alpha-PbO2-type SnO2 was studied in MACE-MPA-0 (machine-learned potential), where its cell volume per atom equals 12.3 Å³/atom. In the lab, SnO2 (P42/mnm) shows a volume of 11.97 Å³/atom (diffraction).
Zn2TeSe [P-4m2] was studied in Stillinger-Weber (force field), where its cell volume per atom equals 25.6 Å³/atom.
Within PBEsol, Rh2O3(II)-type In2O3 is found to have a cell volume per atom of 12.3 Å³/atom. Experiment gives In2O3 (R-3c) a volume of 12.61 Å³/atom (diffraction).
Within PBE, alpha-quartz SiO2 [P3121] is found to have a cell volume per atom of 13.4 Å³/atom. When it is measured, the volume is 12.62 Å³/atom (diffraction).